Calculated properties

With HISS+SOC, we obtain for LaCu2InO4 (P-3m1) (+3% biaxial strain in the (0001) plane) a theoretical E_g^dir of 2.903 eV, an elastic strain energy of 15.70 meV per atom and an average in-plane normal stress (+ tensile, − compressive) of 5.136 GPa.
Calculations on HfSnSi2O8 (C2/m) with B1WC yield a theoretical E_g^dir of 4.475 eV.
Calculations on ordered ZrS1.75Te0.25 (R3m) with BLYP yield a theoretical E_g^dir of 0.308 eV.
With HSE06, we obtain for In6AlAs7 (R3m) a theoretical E_g^dir of 0.601 eV.
Calculations on Lu2MgGeO6 (R3) with PBEsol yield a theoretical E_g^dir of 4.170 eV.
In experiments on Sb2S2Se (alloy, Pnma), the band gap is 1.42 eV (film, optical transmission). With r2SCAN+D3(BJ), we obtain for Sb2S2Se (R-3m) a theoretical E_g^dir of 0.645 eV.
Calculations on yttrium silver telluride (YAgTe2) (P3m1) with CAM-B3LYP yield a theoretical E_g^dir of 5.017 eV.
Calculations on Al3As2Sb (I-4m2) (at 6 GPa) with HSE06 yield a theoretical E_g^dir of 1.936 eV.
Calculations on YBaSe2F (P4/mmm) with r2SCAN yield a theoretical E_g^dir of 2.226 eV.
With r2SCAN+SOC, we obtain for Lu2OSeF2 (R-3m) (+2% biaxial strain in the (11-20) plane) a theoretical E_g^dir of 2.922 eV.
With rev-vdW-DF2, we obtain for NaLaHf2O6 (R3) a theoretical E_g^dir of 4.185 eV.
Calculations on Mg4Sb2O (I4/mmm) with r2SCANh yield a theoretical E_g^dir of 1.739 eV.
With mTASK, we obtain for CaGeTe2 (R-3m) a theoretical E_g^dir of 2.082 eV.
Calculations on indium aluminum gallium antimonide (In3Al2GaSb6) (P31m) (+1.5% biaxial strain in the (0001) plane, other dimensions held) with r2SCAN yield a theoretical E_g^dir of 0.361 eV.
Calculations on cesium calcium phosphide (CsCaP) (P4/nmm) (-1% biaxial strain in the (001) plane) with PBEsol+SOC yield a theoretical E_g^dir of 1.774 eV.
With r2SCAN+D3(BJ)-ATM, we obtain for Sr3VPO8 (R3m) (at 5 GPa) a theoretical E_g^dir of 4.424 eV.
Calculations on Ag2CaGeCl6 (R3) with DD-RSH-CAM yield a theoretical E_g^dir of 5.907 eV.
Experimentally, In0.5Al0.5P (zincblende random alloy, F-43m) has a smallest direct gap of 2.6 eV (film, low-temperature optical absorption). With HISS+SOC, we obtain for ordered In0.5Al0.5P (I-42d) a theoretical E_g^dir of 2.588 eV.
With r2SCAN+SOC, we obtain for Al2In4PSb5 (P3m1) (remark: doubtful: the gap is so narrow that the bands may be crossed or inverted) a theoretical E_g^dir of 0.061 eV.
Calculations on lead cadmium selenide (PbCd2Se3) (P3m1) with HSE06 yield a theoretical E_g^dir of 1.848 eV.
When unstrained InSe (P-6m2) is measured, the band gap is 1.31 eV (4 K, near-band-edge photoluminescence peak). Calculations on ε-indium(II) selenide (P-6m2) (+3.38% shear strain between [1-100] and [0001]) with HSE06+D3 yield a theoretical E_g^dir of 1.216 eV, an elastic strain energy of 0.567 meV per atom and a tangential stress of 0.172 GPa.
With WC, we obtain for cesium gold chloride (Cs2AuCl) (P4/mmm) a theoretical E_g^dir of 2.692 eV.
Measurements on BaNb2O6 (C2221) find a band gap of 3.77 eV (powder, diffuse reflectance). With PBEsol, we obtain for BaNb2O6 (Pbam) a theoretical E_g^dir of 3.130 eV.
Calculations on Al2CN2O2 (P63/mmc) with HSE06 yield a theoretical E_g^dir of 4.957 eV.
Calculations on C2INO (P-1) with WC yield a theoretical E_g^dir of 2.300 eV.
Calculations on Zn4InGaO7 (P63/mmc) (+1% uniaxial strain along [1-100]) with r2SCAN+D3(BJ)-ATM yield a theoretical E_g^dir of 1.518 eV.
In experiments on ZnAg2SiS4 (Pc), the optical gap is 3.28 eV (at an unstated temperature, by diffuse reflectance spectroscopy). With r2SCAN, we obtain for stannite ZnAg2SiS4 a theoretical E_g^dir of 1.791 eV.
With r2SCAN, we obtain for ordered Ga0.25Al0.75As0.75Sb0.25 (P3m1) (+2.4% biaxial strain in the (0001) plane) a theoretical E_g^dir of 0.394 eV.
Calculations on cesium indium scandium sulfide (Cs2InScS4) (P-3m1) (on the lattice of Rb2InScS4) with HSE06 yield a theoretical E_g^dir of 3.164 eV.
Calculations on Zn5Be2S5Te2 (R3m) with HSE06 yield a theoretical E_g^dir of 1.247 eV and a harmonic mean of the directional hole effective masses of 0.320 m₀.
Calculations on ordered BeZnTe0.5Se1.5 (Pm) (-1% biaxial strain in the (100) plane) with LDA yield a theoretical E_g^dir of 1.274 eV.
Calculations on BaZnO2 (barium zinc oxide) (Cmcm) (+2% biaxial strain in the (010) plane, other dimensions held) with HSE06 yield a theoretical E_g^dir of 3.691 eV, an elastic strain energy of 8.213 meV per atom and an average in-plane normal stress (+ tensile, − compressive) of 4.066 GPa.